At the PBEsol level, NbSi4GeC4 (Cm) (remark: without LO-TO splitting) shows a maximum zone-center phonon frequency (no LO-TO splitting) of 818 1/cm.
According to r2SCAN, ordered Cd0.5Zn0.5Se (P3m1) (remark: without LO-TO splitting) has a maximum zone-center phonon frequency (no LO-TO splitting) of 233 1/cm.
At the PBEsol level, B7P2Bi3Sb2 (R3m) (pressurized to 5 GPa) (remark: without LO-TO splitting) shows a maximum zone-center phonon frequency (no LO-TO splitting) of 780 1/cm.
At the r2SCAN level, chalcopyrite AgGaS2 (uniaxially strained by -1.5% along [001]) (remark: without LO-TO splitting) shows a maximum zone-center phonon frequency (no LO-TO splitting) of 362 1/cm. In the lab, unstrained AgGaS2 (I-42d) shows a highest zone-centre phonon of 368.3 cm⁻¹ (E(TO) mode).
According to PBEsol, Ca3AuN (Pm-3m) (-1.2% uniaxial strain along [001]) (remark: without LO-TO splitting) has a maximum zone-center phonon frequency (no LO-TO splitting) of 360 1/cm.
At the r2SCAN level, CdHg6Te7 (R3m) (on the lattice of MgHg6Te7) (remark: without LO-TO splitting) shows a maximum zone-center phonon frequency (no LO-TO splitting) of 149 1/cm.
According to EAM (force field), Ni2Ag3 (R-3m) (remark: without LO-TO splitting) has a maximum zone-center phonon frequency (no LO-TO splitting) of 218 1/cm.
At the PBEsol level, NiAuBi3 (P21/m) (remark: without LO-TO splitting) shows a maximum zone-center phonon frequency (no LO-TO splitting) of 213 1/cm.
According to PBEsol, ZnP2 (I4122) (remark: without LO-TO splitting) has a maximum zone-center phonon frequency (no LO-TO splitting) of 466 1/cm.
According to MACE-MPA-0 (machine-learned potential), Ag2SiTeO6 (R3) (remark: without LO-TO splitting) has a maximum zone-center phonon frequency (no LO-TO splitting) of 672 1/cm.
According to SevenNet-0 (machine-learned potential), Ag2HgSiS3Se (Cm) (remark: without LO-TO splitting) has a maximum zone-center phonon frequency (no LO-TO splitting) of 442 1/cm.
According to r2SCAN, MgNb2Ni3 (P4/mmm) (+0.8% (001) biaxial strain) (remark: without LO-TO splitting) has a maximum zone-center phonon frequency (no LO-TO splitting) of 291 1/cm.
At the r2SCAN level, ordered MgS0.25Se0.5Te0.25 (R3m) (remark: without LO-TO splitting) shows a maximum zone-center phonon frequency (no LO-TO splitting) of 365 1/cm.
At the PET-OMAD-S (machine-learned potential) level, Al5PSb4 (I-4) (remark: without LO-TO splitting) shows a maximum zone-center phonon frequency (no LO-TO splitting) of 388 1/cm.
According to r2SCAN, A15 V3Si (uniaxially strained by -2% along [110]) (remark: without LO-TO splitting) has a maximum zone-center phonon frequency (no LO-TO splitting) of 369 1/cm.
At the HSE03 level, Mg4CuGa (I422) (remark: without LO-TO splitting) shows a maximum zone-center phonon frequency (no LO-TO splitting) of 264 1/cm.
According to SG4, MgCu4In (F-43m) (remark: without LO-TO splitting) has a maximum zone-center phonon frequency (no LO-TO splitting) of 316 1/cm.
At the MACE-MPA-0 (machine-learned potential) level, V3N (P6322) (in the Co3N lattice) (remark: without LO-TO splitting) shows a maximum zone-center phonon frequency (no LO-TO splitting) of 802 1/cm.
According to MACE-MPA-0+D3(BJ) (machine-learned potential), CdHgZn5Te7 (R3m) (remark: without LO-TO splitting) has a maximum zone-center phonon frequency (no LO-TO splitting) of 186 1/cm.
According to HSE06, monoclinic InTaO4 (+1% (001) biaxial strain, out-of-plane dimension fixed) (remark: without LO-TO splitting) has a maximum zone-center phonon frequency (no LO-TO splitting) of 812 1/cm. When unstrained InTaO4 (P2/c) is measured, the highest zone-centre phonon is 829 cm⁻¹ (powder, Raman scattering).
According to PET-OMat-S (machine-learned potential), V3Cu (Cmmm) (pressurized to 5 GPa) (remark: without LO-TO splitting) has a maximum zone-center phonon frequency (no LO-TO splitting) of 284 1/cm.
According to r2SCAN, Mg4SnS4Te (R3m) (remark: without LO-TO splitting) has a maximum zone-center phonon frequency (no LO-TO splitting) of 356 1/cm.
According to r2SCAN, CrAs2 (P63/mmc) (remark: without LO-TO splitting) has a maximum zone-center phonon frequency (no LO-TO splitting) of 398 1/cm.
According to MACE-MPA-0 (machine-learned potential), SrRu2S4O2 (C2) (-1% (001) biaxial strain) (remark: doubtful: it relaxed to a cell whose proportions differ from the given one's by over 8%; without LO-TO splitting) has a maximum zone-center phonon frequency (no LO-TO splitting) of 431 1/cm.
At the r2SCAN level, Pt4AgTiCu4 (Pmmm) (-4.5% (100) biaxial strain, out-of-plane dimension fixed) (remark: without LO-TO splitting) shows a maximum zone-center phonon frequency (no LO-TO splitting) of 304 1/cm.
According to PBEsol, K2SrSnS4 (I-42m) (-4.5% (001) biaxial strain) (remark: without LO-TO splitting) has a maximum zone-center phonon frequency (no LO-TO splitting) of 328 1/cm.
According to PBEsol, VCo3Al2 (P4/mmm) (-1.2% uniaxial strain along [001]) (remark: without LO-TO splitting) has a maximum zone-center phonon frequency (no LO-TO splitting) of 379 1/cm.
At the PET-OMat-S (machine-learned potential) level, Sc2NiAg (Fm-3m) (remark: without LO-TO splitting) shows a maximum zone-center phonon frequency (no LO-TO splitting) of 226 1/cm.
At the HSE06 level, YTi2Fe3 (P4/mmm) (remark: without LO-TO splitting) shows a maximum zone-center phonon frequency (no LO-TO splitting) of 380 1/cm.
According to r2SCAN, TiCuGaAl (Pmmm) (on the lattice of HfCuGaAl) (remark: without LO-TO splitting) has a maximum zone-center phonon frequency (no LO-TO splitting) of 313 1/cm.
According to PBEsol, NiPtAl2 (P4/mmm) (remark: without LO-TO splitting) has a maximum zone-center phonon frequency (no LO-TO splitting) of 341 1/cm.
At the r2SCAN level, TaVIr2O8 (Immm) (+0.5% biaxial strain in the (001) plane) (remark: without LO-TO splitting) shows a maximum zone-center phonon frequency (no LO-TO splitting) of 818 1/cm.